Computed values

Within PET-OMat-S (machine-learned potential), Co5Ga6 (#71) (remark: without LO-TO splitting) is found to have an ω_max(Γ) of 274 cm-1.

C2H6Cl5TaTe (#36) was studied in MACE-MPA-0+D3(BJ) (machine-learned potential) (remark: without LO-TO splitting), where its ω_max(Γ) equals 3147 cm-1.

Within PET-OMAD-S (machine-learned potential), MgPb2S5Sn2 (#160) (remark: without LO-TO splitting) is found to have an ω_max(Γ) of 284 cm-1.

Within rVV10, C12H4F4Cl2O2 (P-1) (remark: without LO-TO splitting) is found to have an ω_max(Γ) of 3129 cm-1.

CsF6Os (#166) was studied in LDA (remark: without LO-TO splitting), where its ω_max(Γ) equals 690 cm-1.

Within PBEsol, HgNa4P2 (#166) (+0.75% uniaxial strain along [0001]) (remark: without LO-TO splitting) is found to have an ω_max(Γ) of 334 cm-1. As measured, unstrained HgNa4P2 (R-3m) has a highest zone-centre phonon of 350 cm⁻¹ (powder, far-infrared absorption).

Within r2SCAN, LaO4ScSr (#107) (remark: without LO-TO splitting) is found to have an ω_max(Γ) of 624 cm-1.

Within r2SCAN, AuCu2Pd6Sn3 (#47) (-0.75% biaxial strain in the (010) plane) (remark: without LO-TO splitting) is found to have an ω_max(Γ) of 199 cm-1.

Within rVV10, C2H9N4O4As (#9) (at 1 GPa) (remark: without LO-TO splitting) is found to have an ω_max(Γ) of 3414 cm-1.

Within SevenNet-0 (machine-learned potential), CuPd7 (#225) (remark: without LO-TO splitting) is found to have an ω_max(Γ) of 183 cm-1.

Within MACE-MPA-0 (machine-learned potential), Ag3In2Sn3 (#166) (remark: without LO-TO splitting) is found to have an ω_max(Γ) of 149 cm-1.

AlIn4P3Sb2 (#44) was studied in PBEsol (remark: without LO-TO splitting), where its ω_max(Γ) equals 356 cm-1.

CuY2Zn2 (#12) was studied in PET-OMat-S (machine-learned potential) (remark: without LO-TO splitting), where its ω_max(Γ) equals 196 cm-1.

Co5B2 (Cmmm) was studied in PBEsol (remark: without LO-TO splitting), where its ω_max(Γ) equals 647 cm-1.

GeIr4La2Sn3 (#115) was studied in PET-MAD-S 1.6 (machine-learned potential) (remark: without LO-TO splitting), where its ω_max(Γ) equals 225 cm-1.

FNiO3Pb2 (#129) was studied in PBEsol (remark: doubtful; without LO-TO splitting), where its ω_max(Γ) equals 541 cm-1.

Within MACE-MPA-0 (machine-learned potential), O6Pb2SnTi (#123) (remark: without LO-TO splitting) is found to have an ω_max(Γ) of 704 cm-1.

Within PET-OMAD-S+D3(BJ) (machine-learned potential), TaNb2VO10 (Cm) (remark: without LO-TO splitting) is found to have an ω_max(Γ) of 956 cm-1.

BN4ScY2 (#47) was studied in PET-MAD-S 1.6 (machine-learned potential) (remark: without LO-TO splitting), where its ω_max(Γ) equals 670 cm-1.

Within MACE-MPA-0 (machine-learned potential), Ag2NiY3 (#123) (remark: without LO-TO splitting) is found to have an ω_max(Γ) of 144 cm-1.

Within HSE06, CaPdSr3 (#107) (remark: without LO-TO splitting) is found to have an ω_max(Γ) of 151 cm-1.

Bi2CdLa2O2Zn (#115) was studied in MACE-MPA-0 (machine-learned potential) (remark: without LO-TO splitting), where its ω_max(Γ) equals 344 cm-1.

Within PBEsol, UAl2 (Fd-3m) (+0.8% uniaxial strain along [001]) (remark: without LO-TO splitting) is found to have an ω_max(Γ) of 446 cm-1.

Within PBEsol, Co5Cr2Ta (#65) (remark: without LO-TO splitting) is found to have an ω_max(Γ) of 285 cm-1.

Within SevenNet-l3i5 (machine-learned potential), Na2Zn2BiAs (P-4m2) (remark: without LO-TO splitting) is found to have an ω_max(Γ) of 180 cm-1.

Within PBEsol, Rb2SCl4 (I4/mmm) (remark: without LO-TO splitting) is found to have an ω_max(Γ) of 264 cm-1.

Within HSE06, AlCSc2Y (#123) (remark: without LO-TO splitting) is found to have an ω_max(Γ) of 469 cm-1.

Al3Fe3Mn2 (#47) was studied in MACE-MPA-0 (machine-learned potential) (remark: doubtful: it relaxed to a cell whose proportions differ from the given one's by over 8%; without LO-TO splitting), where its ω_max(Γ) equals 292 cm-1.

Within SevenNet-l3i5 (machine-learned potential), BaBi2Sc2Se7 (#155) (remark: without LO-TO splitting) is found to have an ω_max(Γ) of 305 cm-1.

Within MACE-MPA-0 (machine-learned potential), Al2Ga5P3Sb4 (#160) (remark: without LO-TO splitting) is found to have an ω_max(Γ) of 407 cm-1.

Within BEEF-vdW, MoNb3Ru2 (#123) (remark: without LO-TO splitting) is found to have an ω_max(Γ) of 242 cm-1.

IrCo (I41/amd) was studied in PET-OMat-S (machine-learned potential) (remark: without LO-TO splitting), where its ω_max(Γ) equals 220 cm-1.